Calculated properties

Calculations on ZrPtS4 in P2/m (-2% equibiaxial strain in (100)) with rev-vdW-DF2 yield a CBM effective mass of 0.40 m0. With WC, we obtain for Ni3ZnSi in Pm-3m a calculated band gap Eg of 0.00 eV. Experimentally, ZnTe (P63mc) has a volume of 27.59 Å³/atom (diffraction). Calculations on wurtzite ZnTe in P63mc with PBEsol yield a cell volume per atom of 28.0 A^3/atom. With PBE, we obtain for LaYCo4Au4As4 in Pm (remark: doubtful: it includes the strain energy of another functional's geometry) a ΔHf of -0.29 eV/atom. Calculations on MoSeTe in P-3m1 (+3% equibiaxial strain in (0001)) with GW (G₀W₀@PBE) (remark: doubtful) yield a calculated band gap Eg of 0.60 eV. Calculations on LiSc2Ga2 in P4/mbm (-1.2% equibiaxial strain in (100)) with r2SCAN yield a density of states within about 0.2 eV of the Fermi energy of 0.696 states/eV per atom, an E_strain of 2.351 meV/atom and a mean in-plane stress (negative in compression) of -1.534 GPa. With LDA, we obtain for InAlGaN3 in Cm (remark: doubtful) a mh* (harmonic average over directions) of 0.528 m0. Calculations on Ta2WMo2 in Fmmm (under uniaxial strain of -1.6% in the [001] direction) with PBEsol yield a largest Mo–ligand distance in the first coordination shell of 3.197 Å and a mean transverse normal strain of 0.559 %.